First-principles data

| formula | space group | case | experimental value | functional | remark | result |
|---|---|---|---|---|---|---|
| TiNb5N6 | Cmmm | - | - | DFT (PBEsol) | - | density of states within about 0.4 eV of the Fermi level 0.473 states/eV per atom |
| CuSn3O4 | #99 | ε_biax = +3% in the (001) plane, all other strains zero | - | rev-vdW-DF2 | - | density of states within about 0.2 eV of the Fermi level 0.253 states/eV per atom; energy relative to the unstrained cell 17.32 meV/atom; mean in-plane stress, positive in tension 5.427 GPa |
| ordered Ga0.75Al0.25N | #38 | - | Ga0.75Al0.25N (alloy, P63mc): band gap = 3.95 eV (film, 106 nm, 300 K, spectroscopic ellipsometry) | DFT (PBEsol) | - | theoretical smallest direct gap 2.200 eV |
| ordered Zr0.5Ti0.5Si | #11 | +0.5% biaxial strain parallel to (010) | - | DFT (PBE) | - | lattice constant a 5.209 Å; lattice constant b 3.709 Å; lattice constant c 6.845 Å; density 4.904 g/cm³; mean distance to the nearest neighbour 2.553 Å; shortest distance from Si to its first shell of neighbours 2.429 Å |
| LaPtSn | #216 | - | - | DFT (PBEsol) | - | density of states within about 0.2 eV of the Fermi level 1.846 states/eV per atom; mean Fermi velocity 1.742 10⁵ m/s |
| ordered PtGe0.125Si0.875 | #8 | - | - | r2SCAN meta-GGA | doubtful: it includes the strain energy of another functional's geometry | formation energy -0.7 eV per atom |
| SnGeSi | #8 | - | - | DFT (PBE) | - | lattice constant a 13.93 Å; lattice constant b 4.206 Å; lattice constant c 5.965 Å; density 4.611 g/cm³; mean distance to the nearest neighbour 2.482 Å; β of the conventional cell 115.2 ° |
| SnMoS4 | #74 | - | - | HSE06 hybrid DFT | - | theoretical band gap 0.0 eV |